DFT results

DFT (PBEsol) run on fluorite-type NiSi2 finished: atomic volume = 13.1 Å^3/atom; vs lab value: volume = 13.17 Å³/atom (diffraction)
PET-MAD-S 1.6 (machine-learned potential) run on ordered PbS0.8Se0.2 (space group C2/m, #12) finished: atomic volume = 27.3 Å^3/atom